Simulation summary

| Formula | Space group | Case | Functional | Calculated smallest direct gap [eV] | measured |
|---|---|---|---|---|---|
| monoclinic Sr₂As₂O₂S₃ | C2/m, No. 12 | - | HSE06 | 1.976 | - |
| tetragonal Al₄PAs₂Sb | I-42m, No. 121 | - | DD-RSH-CAM | 1.813 | - |
| Zn3CdIn2P2N8 | P1 | - | PBEsol | 1.086 | - |
| PbZn3SeTe3 | Pmm2 | on the lattice of PbCd3SeTe3 | r²SCAN+rVV10 | 1.686 | - |
| SrZn2P2 | P-3m1 | - | SOGGA11-X | 3.430 | smallest direct gap 1.89 eV (powder, diffuse reflectance) |
| tetragonal Zn₂SnGeSb₄ | I-4, No. 82 | - | PBEsol0 | 1.202 | - |
| tetragonal AgCuGa₂Se₄ | I-42m, No. 121 | - | HSE06 | 0.826 | - |
| rhombohedral Sc₂In₂AlN₅ | R3m, No. 160 | - | DD-r²SCANH | 3.607 | - |
| orthorhombic Ba₄SeTe₃ | Pmmm, No. 47 | - | r²SCANh | 2.498 | - |
| rhombohedral GaBP₂ | R3m, No. 160 | - | HSE03 | 1.920 | - |
| tetragonal CaCuTeF | P4/nmm, No. 129 | biaxially strained by -0.75% in the (001) plane | GW (G₀W₀@HSE06) | 2.911 | - |
| Al5NP4 | I-4 | - | WC | 1.423 | - |
| monoclinic GaAl₅Sb₅As | Cm, No. 8 | - | DD-r²SCANH | 1.611 | - |
| monoclinic ZnGa₂GeN₄ | Pm, No. 6 | - | PBEsol | 0.893 | ZnGa2GeN4 (alloy, P63mc): band gap 3.02 eV |
| tetragonal LiBiTi₂O₆ | P4mm, No. 99 | - | r2SCAN | 3.139 | - |
| triclinic CaPb₃Ga₄O₁₀ | P1, No. 1 | - | MS-B86bl | 1.692 | - |